Calculated properties

r2SCAN gives the (10-10) surface of K2LiMnH6 (P-3m1) a specific surface energy of 0.25 J/m^2.
r2SCAN predicts that Li2CdGeSe4 (I-4) has a ρ_calc of 4.28 g/cm^3, a ΔE vs. competing phases of 5 meV per atom and a cohesive energy of 3.16 eV atom⁻¹. Experimentally, Li2CdGeSe4 (orthorhombic) has a density of 4.357 g/cm³ (X-ray density).
r2SCAN predicts that MnCo3Ge2(11-20) surface (P-3m1) has a specific surface energy of 1.66 J/m^2.
r2SCAN+rVV10 gives ZnGaPS (R3m) a magnetization M of 0.00 μB/atom.
r2SCAN predicts that thortveitite-type indium disilicate has a bulk modulus of 171 GPa.
r2SCAN predicts that corundum-type Mg4Nb2O9 has an E_f of -3.02 eV atom⁻¹. In experiments on it, the formation enthalpy is -4424 kJ/mol (powder, DSC heat of reaction of MgO with Nb2O5).
HSE06 predicts that AgAuO2 (P21/c) has a theoretical E_gap of 1.82 eV.
r2SCAN+DMFT at 600 K, paramagnetic predicts that Sr2CuO4 (I4/mmm) has a m*/m_band (DMFT) of 1.06, a DMFT local moment μ_loc (instantaneous) of 0.907 μB, a long-time local moment from DMFT of 0.04 μB and a DMFT-calculated electronic gap of the paramagnet of 0.0 eV.
r2SCAN+rVV10 gives Li2Mo3S4(011) surface (P1) a specific surface energy of 0.86 J/m^2.
G0W0 with spin-orbit coupling gives beta-GaAlO3 a theoretical E_gap of 6.20 eV. As measured, GaAlO3 (alloy, R-3c) has a band gap of 6.45 eV (film, XPS energy-loss onset).
HSE06 predicts that Rb2CoPd2S4 (C2/m) has a largest local moment of 1.07 μB, a μ0M of 0.00 T and an energetic preference for ferromagnetism over the lowest-lying alternative ordering of -1 meV per magnetic atom.
r2SCAN gives Gd4CoCd(331) surface (F-43m) a specific surface energy of 1.06 J/m^2.
r2SCAN predicts that Cu2SnTe2S(100) surface (Cmc21) has a specific surface energy of 0.17 J/m^2.
r2SCAN predicts that Mg2Cd3TeS4(10-1) surface (P21) has a specific surface energy of 0.39 J/m^2.
r2SCAN predicts that GeSiON2 (Cm) has a volume of 12.7 Å^3/atom.
r2SCAN+rVV10 gives CuTaF6 (R-3) a rigidity modulus of 12 GPa and a Young's modulus of 30 GPa.